First-principles data

SevenNet-0+D3(BJ) (machine-learned potential) predicts that anatase HfO2 (space group I41/amd) has a formation energy of -3.61 eV/atom. When HfO2 (monoclinic, P21/c) is measured, the formation enthalpy is -1113 kJ/mol (298 K).
DFT (PBEsol) gives AsAlN2 (space group P3m1) a volume of 13.6 Å³/atom.
MACE-MPA-0 (machine-learned potential) gives Pb3Ti2SnO9 (space group Pm) (remark: without LO-TO splitting) a highest zone-center phonon frequency of 814 cm-1.
DFT (PBEsol) predicts that W2Mo5CrN8 (space group Pm) has a density of states within about 0.4 eV of the Fermi level of 0.435 states/eV per atom.
DFT (PBE) gives cubic barium titanate (ε_biax = +1% in the (001) plane) a volume of 13.2 Å³/atom. In the lab, unstrained BaTiO3 (Pm-3m) shows a volume of 13.61 Å³/atom (diffraction).
DFT (PBEsol) predicts that ordered W0.75Mo0.25Ge0.25Si1.75 (space group Cm) (ε_biax = -1.2% in the (001) plane) has a density of states within about 0.4 eV of the Fermi level of 0.133 states/eV per atom, an energy relative to the unstrained cell of 6.597 meV/atom and a mean in-plane stress, positive in tension of -6.539 GPa.
DFT (PBE) predicts that rhombohedral Sb (space group R-3m) has a volume of 31.7 Å³/atom. In experiments on it, the volume is 30.20 Å³/atom (diffraction).
DFT-LDA gives a two-dimensional structure of tungsten disulfide (in-plane strain: +1.5%, biaxial) an electron affinity of 4.24 eV.
rev-vdW-DF2 gives ordered Ta0.5Nb0.5MoS4 (space group Imm2) (ε_biax = -1% in the (010) plane) a volume of 18.2 Å³/atom.
PBE+D3(BJ) gives ordered Ta0.25Nb0.75S2 (space group P2/m) a formation energy of -1.13 eV/atom.
PET-MAD-S 1.6 (machine-learned potential) gives GaAl2As3 (space group P3m1) a volume of 22.9 Å³/atom.
DFT (PBE) gives ZrNbO4 (space group R-3m) (-1.5% uniaxial strain along [11-20]) a density of states within about 0.2 eV of the Fermi level of 0.957 states/eV per atom, an energy relative to the unstrained cell of 1.380 meV/atom and a uniaxial stress, positive in tension of -2.491 GPa.
HSE06 hybrid DFT predicts that a two-dimensional structure of molybdenum ditelluride (in-plane strain: -1%, biaxial) has a computed band gap of 1.68 eV.
DFT (PBE) predicts that ZrCuHg2 (space group F-43m) (ε_biax = +3% in the (001) plane) has a density of states within about 0.2 eV of the Fermi level of 0.442 states/eV per atom, a mean Fermi velocity of 5.211 10⁵ m/s, an energy relative to the unstrained cell of 5.112 meV/atom and a mean in-plane stress, positive in tension of 1.737 GPa.
DFT (PBEsol) gives ordered Sn0.25Ge0.5625Si0.1875 (space group P3m1) ([0001] axis strained uniaxially by -1.5%) a volume of 24.8 Å³/atom.
DFT-LDA gives HfTiTaN3 (space group P-3m1) (+1.5% biaxial strain in the (0001) plane) a volume of 10.3 Å³/atom.
DFT (PBE) gives FeCoB2 (space group I-4m2) a net magnetic moment of 0.41 μB/atom.
PBE+U gives Eu3Pd6Ge2 (space group Im-3m) a computed gap between filled and empty bands at the mesh's k-points, which can be wider than the band gap (0 if under 0.1 eV) of 0.00 eV.
MACE-MPA-0 (machine-learned potential) gives Pb2SnSe4 (space group Ama2) a formation energy of -0.45 eV/atom.
PET-OMAD-S (machine-learned potential) gives ordered TaSi0.5Ge0.5 (space group Pmm2) (+1.5% [010] uniaxial strain, lateral dimensions fixed) (remark: without LO-TO splitting) a highest zone-center phonon frequency of 369 cm-1.
HSEsol predicts that PbRuO3 (space group Pm-3m) has a computed band gap of 0.00 eV.
DFT (PBEsol) predicts that ordered Sn0.5Ge0.5 (space group Pmma) ([100] axis strained uniaxially by +0.8%) has a lattice constant a of 4.336 Å, a lattice constant b of 4.321 Å, a lattice constant c of 6.131 Å, a density of 5.532 g/cm³, a mean distance to the nearest neighbour of 2.595 Å and a shortest distance from Sn to its first shell of neighbours of 2.648 Å.
MACE-MPA-0 (machine-learned potential) predicts that wurtzite cadmium telluride (space group P63mc) has a volume of 36.9 Å³/atom. In experiments on CdTe (F-43m), the volume is 34.01 Å³/atom (diffraction).
DFT (PBE) gives InGa2AlO6 (space group R3) (+3% biaxial strain in the (0001) plane, other dimensions held) an energy relative to the unstrained cell of 25.93 meV/atom and a mean in-plane stress, positive in tension of 12.84 GPa.